Simulation summary

In<sub>3</sub>TlSb<sub>2</sub>Bi<sub>2</sub> (Cm, monoclinic)
functional: DFT (PBEsol)
density: 6.824 g/cm³
mean distance to the nearest neighbour: 2.855 Å
lattice constant a: 15.58 Å
lattice constant b: 4.705 Å
lattice constant c: 8.158 Å
β of the conventional cell: 100.0 °

ZrPd3Si2Ge2 (Pm)
functional: r2SCAN meta-GGA
density: 7.668 g/cm³
mean distance to the nearest neighbour: 2.531 Å
lattice constant a: 5.966 Å
lattice constant b: 3.316 Å
lattice constant c: 6.700 Å
β of the conventional cell: 91.65 °

double perovskite Cs<sub>2</sub>NaInF<sub>6</sub>
functional: DFT (PBEsol)
density: 4.925 g/cm³
mean distance to the nearest neighbour: 2.330 Å
lattice constant a: 8.871 Å
mean distance from the In site to its 6 nearest neighbours: 2.097 Å
expt.: density = 4.87 g/cm³ (K2NaCrF6 type, X-ray density), a = 8.905 Å (diffraction)

cubic Y2O3 (Ia-3)
functional: r2SCAN meta-GGA
density: 5.021 g/cm³
mean distance to the nearest neighbour: 2.251 Å
lattice constant a: 10.61 Å
mean distance from the Y site to its 6 nearest neighbours: 2.285 Å
expt.: density = 5.01 g/cm³ (cubic, Mn2O3 type, X-ray cell dimensions), a = 10.606 Å (diffraction)

CdSnO<sub>2</sub> (P4/nmm, tetragonal)
functional: rVV10
density: 6.383 g/cm³
mean distance to the nearest neighbour: 2.262 Å
lattice constant a: 4.105 Å
lattice constant c: 8.125 Å
mean distance from the Cd site to its 4 nearest neighbours: 2.243 Å

LiAgAu<sub>2</sub>Br<sub>8</sub> (P-1, triclinic)
functional: PBE+D3(BJ)
density: 5.952 g/cm³
mean distance to the nearest neighbour: 2.526 Å
lattice constant a: 4.083 Å
lattice constant b: 6.680 Å
lattice constant c: 11.78 Å
mean distance from the Br site to its first shell of neighbours: 2.655 Å

NiSn<sub>8</sub>Sb (C222, orthorhombic)
functional: DFT (PBEsol)
density: 7.397 g/cm³
mean distance to the nearest neighbour: 2.734 Å
lattice constant a: 6.547 Å
lattice constant b: 11.33 Å
lattice constant c: 6.842 Å
mean distance from the Ni site to its 8 nearest neighbours: 2.696 Å

MnPt<sub>2</sub>Ni<sub>9</sub> (P4/mmm, tetragonal)
functional: DFT (PBE)
density: 11.27 g/cm³
mean distance to the nearest neighbour: 2.547 Å
lattice constant a: 3.627 Å
lattice constant c: 10.90 Å
mean distance from the Mn site to its 12 nearest neighbours: 2.540 Å

Hf<sub>3</sub>As<sub>4</sub> (I-43d, cubic)
functional: r2SCAN meta-GGA
density: 10.45 g/cm³
mean distance to the nearest neighbour: 2.747 Å
lattice constant a: 8.097 Å
mean distance from the As site to its 9 nearest neighbours: 2.891 Å

SnHfSi2O8 (Cm)
functional: r2SCAN meta-GGA
density: 6.600 g/cm³
mean distance to the nearest neighbour: 1.824 Å
lattice constant a: 9.036 Å
lattice constant b: 5.957 Å
lattice constant c: 9.853 Å
β of the conventional cell: 114.0 °

Zr<sub>5</sub>C<sub>2</sub>As<sub>3</sub> (R-3m, rhombohedral)
functional: DFT (PBEsol)
density: 6.989 g/cm³
mean distance to the nearest neighbour: 2.505 Å
lattice constant a: 3.534 Å
lattice constant c: 46.45 Å
mean distance from the As site to its 6 nearest neighbours: 2.691 Å

AuCl (P4<sub>2</sub>/ncm, tetragonal)
functional: PBE+D3(BJ)
density: 7.841 g/cm³
mean distance to the nearest neighbour: 2.335 Å
lattice constant a: 4.278 Å
lattice constant c: 10.76 Å
mean distance from the Cl site to its 2 nearest neighbours: 2.335 Å
expt.: AuCl (I41/amd): density = 7.6 g/cm³

MgAl<sub>2</sub>Ge<sub>2</sub> (P-3m1, trigonal)
functional: DFT (PBEsol)
density: 3.808 g/cm³
mean distance to the nearest neighbour: 2.588 Å
lattice constant a: 4.095 Å
lattice constant c: 6.712 Å
mean distance from the Mg site to its 6 nearest neighbours: 2.851 Å
expt.: a = 4.117, c = 6.787 Å (X-ray powder diffraction)

ordered SnReS<sub>3.5</sub>Se<sub>0.5</sub> (Pm, monoclinic)
functional: PBE+D3(BJ)
density: 6.396 g/cm³
mean distance to the nearest neighbour: 2.392 Å
lattice constant a: 6.709 Å
lattice constant b: 3.264 Å
lattice constant c: 10.83 Å
β of the conventional cell: 90.48 °

FeNi<sub>3</sub>Si<sub>4</sub> (R3, rhombohedral)
functional: DFT (PBEsol)
density: 6.545 g/cm³
mean distance to the nearest neighbour: 2.322 Å
lattice constant a: 6.276 Å
lattice constant c: 7.683 Å
mean distance from the Ni site to its 13 nearest neighbours: 2.540 Å

Zr<sub>2</sub>W<sub>3</sub>N<sub>5</sub> (I4/mmm, tetragonal)
functional: DFT (PBEsol)
density: 12.46 g/cm³
mean distance to the nearest neighbour: 2.159 Å
lattice constant a: 3.107 Å
lattice constant c: 22.19 Å
mean distance from the W site to its 6 nearest neighbours: 2.195 Å